CrBiS₂ (C2/m) / HSE06 / atomic volume 21.8 Å^3/atom
Ga₂AlB₃N₆ (P-62m) / SOGGA (remark: doubtful) / hole effective mass (harmonic mean over directions) 0.689 m₀
NaMg₂InSe₄ (I-42m) / PBEsol / atomic volume 28.1 Å^3/atom
VMn₂Ge (P4/mmm), -1.2% biaxial strain parallel to (100) / AM05 / near-Fermi-level density of states (DOS, window half-width ≈ 0.2 eV) 0.792 states/eV per atom / mean magnitude of the group velocity on the Fermi surface 2.321 10⁵ m/s / spin polarisation of the electronic states near the Fermi level -61.47 % / highest spin moment of any atom 0.581 Bohr magnetons
NiFe (R-3m) / EAM (force field) / relative energy vs. the P42/mmc polymorph -8.80 meV/atom
Fe₃Co₄Ni₅ (P4/mmm) / EAM (force field) / Hill shear modulus 61.43 GPa / modulus of elasticity (Hill average) 163.4 GPa / elastic stiffness constant C11 194.6 GPa / elastic stiffness constant C12 143.8 GPa / elastic stiffness constant C13 142.7 GPa / elastic stiffness constant C33 194.7 GPa
Sr₂Ca₂Sb₂S (I4/mmm) / LDA / calculated bandgap energy 0.79 eV
Sr₂ZnO₃ (P-3m1) / sX-LDA / atomic volume 13.6 Å^3/atom
Nb₂CoNi₃ (Cmmm) / PBEsol / near-Fermi-level density of states (DOS, window half-width ≈ 0.2 eV) 1.100 states/eV per atom
NbAgGe2 (P4/nmm) / PBEsol / incompressibility 144 GPa
Cu₉In₂Ge (I4/mmm), I4/mmm ordering, 67% unlike pairs / PET-OMat-S (machine-learned potential) / incompressibility 111 GPa
Cd3SbBr3 (Pm-3m), -2.4% biaxial strain in the (111) plane / PET-MAD-S 1.6 (machine-learned potential) / E_strained − E_unstrained 6.234 meV/atom / mean in-plane normal stress in the tension-positive convention -1.482 GPa
USbAsO₆, nanosheet, isotropic in-plane strain of +2% / MGGAC (remark: doubtful) / electron affinity 4.89 eV
Pt₂In (P6₃/mmc) / HLE17 / calculated bandgap energy 0.00 eV
LaAu₂ScO₄ (C2/m) / SevenNet-l3i5 (machine-learned potential) / incompressibility 107 GPa
BaHfP₂ (P4/nmm) / PBEsol / atomic volume 27.3 Å^3/atom
Cs₂InBiBr₆ (Fm-3m) / PBEsol / atomic volume 39.6 Å^3/atom
rutile VO2 (P42/mnm), +1.5% uniaxial strain along [110] / r2SCAN / net magnetic moment μ 0.33 μ_B/atom
Al3GaGe4Se4 (R-3m) / HSE06+D3 / atomic volume 25.0 Å^3/atom
C₁₂H₈AuN₅O₃ (C2), -1.5% biaxial strain parallel to (001) / r²SCANh / calculated bandgap energy 2.14 eV
NiGa₂P₃ (Cm) / PBEsol / atomic volume 18.4 Å^3/atom
Co₃Ni (R-3m), -3% biaxial strain parallel to (0001) / OFR2 / net magnetic moment μ 1.39 μ_B/atom
NiFe₃O₆ (Cmmm) / r2SCAN (remark: not the ground state) / near-Fermi-level density of states (DOS, window half-width ≈ 0.2 eV) 0.287 states/eV per atom
BaIrIn₂ (Cmcm), external pressure of 2 GPa / r2SCAN / first-shell Ir bond distance (max.) 3.420 Å / volumetric strain -4.009 %
NiMo₂Si₂ (C2/m) / PBEsol / atomic volume 13.1 Å^3/atom
SrAg₂Al₂ (P4/nmm) / HSE06 / incompressibility 59 GPa
delta-GaSe (P63mc) / rev-vdW-DF2 / atomic volume 25.0 Å^3/atom; vs experimental value: volume 24.41 Å³/atom (diffraction)
TiO2 (P6222), started as P6222 / PBEsol / formation energy per atom -2.98 eV per atom; vs experimental value: TiO2 (phase not stated): formation enthalpy -944 kJ/mol (298 K)
ReMoSe₄ (Cmmm) / r2SCAN / atomic volume 21.2 Å^3/atom
HgWO4 (I41/a) / r2SCAN / hole effective mass (harmonic mean over directions) 2.214 m₀
ZrSnPtSe₃Te₃ (Cm) / r²SCAN+D3(BJ) / calculated bandgap energy 0.00 eV
Ta₃SnC₄ (Pm) / r2SCAN / near-Fermi-level density of states (DOS, window half-width ≈ 0.2 eV) 0.420 states/eV per atom